DFT results

We ran AM05 on TiMoCo$_{4}$ (F$\bar{4}$3m, no. 216) and found that its volume is 11.6 Å³/atom. When zinc-blende HgTe is calculated with PET-MAD-S 1.6+D3(BJ) (machine-learned potential), the volume is 34.9 Å³/atom. When it is measured, the volume is 33.70 Å³/atom (diffraction). We ran DFT-LDA on ordered In$_{0.5}$Al$_{0.5}$Sb (P$\bar{4}$m2, no. 115) (at 2 gigapascals) and found that its volume is 29.5 Å³/atom. When GeSi3 (Pmn21) (+0.75% biaxial strain in the (001) plane) is calculated with MACE-MPA-0 (machine-learned potential), the volume is 21.2 Å³/atom. When WTa$_{7}$ (P2/m, no. 10) is calculated with PW91, the volume is 18.0 Å³/atom. When ordered In$_{0.5}$GaAl$_{0.5}$O$_{3}$ (R3, no. 146) (-4.5% [1$\bar{1}$00] uniaxial strain) is calculated with MACE-MPA-0 (machine-learned potential), the volume is 10.2 Å³/atom. We ran DFT (PBEsol) on Pb$_{2}$CeWS$_{6}$ (P4/mmm, no. 123) and found that its volume is 25.0 Å³/atom. We ran PBEsol+D3(BJ) on CuGa (P4/mmm, no. 123) and found that its volume is 12.9 Å³/atom.